CuIrI6 (space group C2/m) by PBEsol+DMFT → largest paramagnetic-state d-shell local moment at long times 0.007 Bohr magnetons, largest instantaneous d-shell magnetic moment 0.171 Bohr magnetons, quasiparticle mass enhancement 1.000
BaIn2O4 (space group P21/m), -1.6% biaxial strain in the (100) plane by HSE06 hybrid DFT → computed E_g 3.77 eV; vs expt.: unstrained BaIn2O4 (monoclinic, P21/c): band gap = 2.8 eV (powder, diffuse reflectance)
cerium cobalt ruthenium silicide Ce2CoRuSi2 (space group P-4m2) by MACE-MPA-0 (machine-learned potential) → K_0 68 GPa
FeCo3Pd (space group P1), P1 order by GGA-PBEsol → calculated density 9.760 g cm⁻³, ⟨d_NN⟩ 2.445 angstrom, a-axis length 5.695 angstrom, lattice parameter b 6.675 angstrom, c-axis lattice parameter 6.721 angstrom
RuFeP4 (space group P2/m) by DFT-LDA (remark: doubtful: the gap is so narrow that the bands may be inverted) → direction-averaged hole mass m_h (harmonic mean) 0.561 m_0
Ca2Sr2Sb2Te (space group I4/mmm) by GGA-PBEsol (remark: without LO-TO splitting) → highest Γ-point phonon frequency 350 cm⁻¹
ordered Zn0.5Cd0.5Se2 (space group P21/c) by HSE06 hybrid DFT → computed E_g 1.59 eV
intermetallic Nb11Ru (space group Immm) by SOGGA → V/N 16.9 Å^3/atom
Ba5Hg (space group C2/m) by r2SCAN meta-GGA → enthalpy of formation -0.18 eV atom⁻¹
titanium niobium molybdenum oxide TiNbMo2O6 (space group R3), at a pressure of 10 GPa by HSE06 hybrid DFT → largest single-site spin moment (m_max) 1.908 Bohr magnetons
C7H16F3NO3S (space group P-1) by HSE06+D3 → longest S–neighbour distance in the first coordination sphere 1.440 angstrom
lanthanum silver sulfide La5AgS8 (space group I-4) by SevenNet-l3i5 (machine-learned potential) → V/N 23.7 Å^3/atom
intermetallic Co2NiAl5 (space group I4mm), +2.4% [100] uniaxial strain by GGA-PBEsol → D(E) averaged from about 0.2 eV below to about 0.2 eV above E_F 0.472 states/eV per atom, energy difference ΔE with respect to the unstrained lattice 1.784 meV per atom, uniaxial stress σ (positive in tension) 2.425 GPa
SiCl3At (space group Pmn21) by r²SCAN+D3(BJ) → V/N 34.0 Å^3/atom
C18H8N4O2 (space group C2/m), -2% [100] uniaxial strain by HSE06+D3(BJ) → computed E_g 2.75 eV
C6H14Cl4CoP2 (space group P21/c) by r²SCAN+rVV10 → enthalpy of formation -0.38 eV atom⁻¹
scandium bismuth sulfide Sc5Bi4S (space group I4/mmm) by r2SCAN meta-GGA → V/N 25.4 Å^3/atom
calcium cadmium sulfide CaCd2S3 (space group C2/m) by HSE06 hybrid DFT → lowest zone-center optical phonon frequency (negative if imaginary) 66.70 cm⁻¹
Mn5S6 (space group P-31c) by r2SCAN meta-GGA (remark: not the ground state) → calculated density 3.865 g cm⁻³, ⟨d_NN⟩ 2.506 angstrom, a-axis length 6.248 angstrom, c-axis lattice parameter 11.87 angstrom, mean bond length between the Mn site and its 6 nearest neighbours 2.541 angstrom
InAlO3 (space group R3c), -0.5% biaxial strain in the (0001) plane by HSE06 hybrid DFT → computed E_g 4.19 eV
intermetallic Pt3AuZn4 (space group P4/mmm), +1% [100] uniaxial strain by r2SCAN meta-GGA → c-axis lattice parameter 14.06 angstrom, calculated density 14.82 g cm⁻³, ⟨d_NN⟩ 2.669 angstrom, minimum distance from Zn to its nearest neighbors 2.644 angstrom, longest Zn–neighbour distance in the first coordination sphere 2.900 angstrom, average lateral strain -0.380 %
ordered Sn1.5Si1.5Pb (space group P3m1), at a pressure of 2 GPa by PBEsol+D3 → V/N 29.2 Å^3/atom
scandium titanium germanide Sc2TiGe (space group Cmcm) by r2SCAN meta-GGA → calculated density 4.503 g cm⁻³, ⟨d_NN⟩ 2.880 angstrom, a-axis length 6.438 angstrom, lattice parameter b 9.977 angstrom, c-axis lattice parameter 4.832 angstrom, mean bond length between the Sc site and its 12 nearest neighbours 3.042 angstrom
Be5Cd3S4Se4 (space group P3m1) by r²SCAN0 → computed E_g 2.63 eV
zirconia (space group Pbcn) by HSE06+BSE → n(589 nm) with excitonic effects 2.265; vs expt.: ZrO2 (phase not stated): refractive index = 2.19 (average index)
intermetallic ScPt2Ni (space group I4/mmm) by PET-OMat-S (machine-learned potential) → enthalpy of formation -0.79 eV atom⁻¹
intermetallic Hf2Ir2Zn (space group P4/mbm) by MACE-MPA-0 (machine-learned potential) → V/N 18.0 Å^3/atom
intermetallic NbAlRu (space group Pmma) by GGA-PBEsol → K_0 186 GPa
intermetallic Ni7AgIn4 (space group Imm2), at a pressure of 2.5 GPa by r2SCAN meta-GGA → a-axis length 4.309 angstrom, lattice parameter b 10.50 angstrom, c-axis lattice parameter 7.485 angstrom, calculated density 9.592 g cm⁻³, ⟨d_NN⟩ 2.500 angstrom, minimum distance from Ni to its nearest neighbors 2.400 angstrom
Mg7PbS6Se2 (space group P3m1) by r2SCAN meta-GGA → calculated density 3.047 g cm⁻³, ⟨d_NN⟩ 2.493 angstrom, a-axis length 4.078 angstrom, c-axis lattice parameter 27.53 angstrom, mean bond length between the Pb site and its 4 nearest neighbours 2.831 angstrom
zinc cobalt telluride ZnCoTe2 (space group P-4m2) by TASK → net spin moment 0.00 μ_B/atom
Y4Au4SiGe3 (space group Cm), +2.4% biaxial strain in the (010) plane, other dimensions held by HISS → computed E_g 0.00 eV